Computed values

crystal, symmetry, measured, functional, remark, magnetic moment [Bohr magnetons per atom]
CrFeCoAl, P4/nmm, "CrFeCoAl (alloy, Pm-3m): saturation moment per atom = 0.5175 μB (saturation magnetization at 5 K)", r2SCAN, -, 0.27
LaPaB8, "P42/mnm, No. 136", -, r2SCAN, -, 0.00
CuFeO2, "P3m1, No. 156", "CuFeO2 (delafossite, rhombohedral, R-3m): saturation moment per atom = 1.25 μB (powder, in a saturating field, 8 K, pulsed-field magnetization)", r2SCAN+U, -, 0.00
K3Mn5Al3SbO18, P1, -, r2SCAN+rVV10, the magnetic order is undecided, 0.27
VCo3Be2, "Pmma, No. 51", -, r2SCAN, -, 0.00
Ba2Cu2Se3, "Pbam, No. 55", -, r2SCAN, -, 0.00
In3WO6, "P4mm, No. 99", -, r2SCAN, -, 0.00
Li2TcCl6, "P-31m, No. 162", -, r2SCAN, -, 0.00
Si3O4N2H2, "I-42m, No. 121", -, r2SCAN+rVV10, -, 0.00
WMo2N6, Cmcm, -, r2SCAN+rVV10, -, 0.00
Sn2GeO6, "Pbcn, No. 60", -, r2SCAN+rVV10, -, 0.00
Ni3Cu, "Pm-3m, No. 221", -, r2SCAN, -, 0.43
Mn4SiB, "P3m1, No. 156", -, r2SCAN, -, 0.60
SrTi3O4, Cmcm, -, r2SCAN+U, -, 0.00
Mn6AlSi, P4/mmm, -, r2SCAN, -, 0.38
CdTe2, "Pa-3, No. 205", -, r2SCAN+rVV10, -, 0.00